Calculations on Hf2TaC2N (P-3m1) with the RPA on formation and cohesion (on r²SCAN's orbitals) yield a formation energy by the RPA of -1.26 eV per atom and a cohesive energy by the RPA of 7.89 eV per atom.

With r2SCAN, we obtain for Pt2WO5 (Pm) a formation energy of -1.33 eV per atom.

With r²SCAN+rVV10, we obtain for Nb₂VS₄ (Pbcn) a largest atomic moment of 2.06 μB, a magnetisation of 0.00 T and a lead of parallel spins over the best other order of -137 meV per magnetic atom.

With r²SCAN+rVV10, we obtain for Mg₂Sc₂Te₅ (C2/m) a formation energy of -1.25 eV per atom.

Calculations on ZrTa₄Mn₅(101̄7) (R3̄m) (NM calculation) with r2SCAN yield a surface energy of 3.26 J/m².

With r2SCAN, we obtain for InRuO₃ (R3c) a formation energy of -1.30 eV per atom.

Calculations on NbFeB (P6̄2m) with r2SCAN yield a formation energy of -0.51 eV per atom.

Calculations on YFeCo (Imma) with r2SCAN yield a bulk modulus of 106 GPa.

With r2SCAN, we obtain for RbK3Na2Al2H12 (P4/nmm) a formation energy of -0.34 eV per atom.

With r2SCAN, we obtain for TaNb₂C₃ (R3m) a magnetic moment of 0.00 μB per atom.

Experiment gives SiO2 (amorphous, vitreous) a formation enthalpy of -903.49 kJ/mol (298 K). Calculations on silica (Ama2) with r2SCAN yield a formation energy of -3.01 eV per atom.

In the lab, LaTe (Fm-3m) shows a volume of 33.11 Å³/atom (diffraction). Calculations on rock-salt lanthanum monotelluride with SCAN yield a volume of 34.0 Å³ per atom.

With r²SCAN+rVV10, we obtain for Mn2InTiTe5 (Cmcm) a magnetic moment of 1.12 μB per atom.

With r2SCAN, we obtain for TiWN2 (P63/mmc) a shear modulus of 163 GPa and a Young's modulus of 420 GPa.

With r2SCAN, we obtain for Ag3RhHfO5 (Cmcm) a volume of 13.1 Å³ per atom.

With HSE06, we obtain for Sr₂Pr₂FeGa₂ReO₁₂ (C2/c) (remark: 4f levels left out) a calculated band gap of 1.51 eV.